DFT results

MgWO₃ (P1̄, No. 2)
functional: r²SCAN
mean atomic volume: 11 Å3/atom

Sc₃Ge₂ (P6₃/mmc, No. 194)
functional: r²SCAN
density: 4.13 g/cm^3
formation energy ΔEcp relative to the most competing phases: 261 meV/atom
E_coh per atom: 4.63 eV/atom
density of states at the Fermi energy: 0.49 per eV per atom

PoO₂ (Fm3̄m, No. 225)
functional: r²SCAN
mean atomic volume: 14 Å3/atom
experiment: volume = 14.93 Å³/atom (diffraction)

Nb₃Al (P4₂/n, No. 86), (130) slab
functional: r²SCAN
work function: 4.0 eV

Fr₂CsSb (Fm3̄m, No. 225)
functional: r²SCAN+rVV10
bulk modulus: 13 GPa

NiPd (P4/mmm, No. 123)
functional: r²SCAN
enthalpy of formation: 0.0 eV/atom

Cr₂SiO₄ (Fddd, No. 70)
functional: r²SCAN
bulk modulus: 118 GPa
experiment: bulk modulus = 95 GPa

YRh₃In₂ (P3̄m1, No. 164)
functional: r²SCAN
enthalpy of formation: -0.7 eV/atom

CrSi₂O₅ (C2/m, No. 12)
functional: r²SCAN+U
max. atomic moment: 2.92 μB
magnetisation μ0M: 0.00 T
energy advantage of parallel spin alignment over the best alternative arrangement: -157 meV per magnetic atom

LuGa₃O₆ (P2₁/c, No. 14)
functional: r²SCAN
enthalpy of formation: -2.5 eV/atom

Pa₃Cr₂Si₃ (Cmcm, No. 63)
functional: r²SCAN
density: 9.63 g/cm^3
E_coh per atom: 5.44 eV/atom
density of states at the Fermi energy: 0.898 per eV per atom

Cs₆MgGe₆Si₂ (Pbca, No. 61)
functional: HSE
enthalpy of formation: -0.2 eV/atom